CsIO2F2 (Pca21): calculated and measured properties

Band gap
- calculated, HSEsol: 5.71 eV
- calculated, r²SCAN+rVV10: 4.09 eV
- measured: 4.5 eV (powder)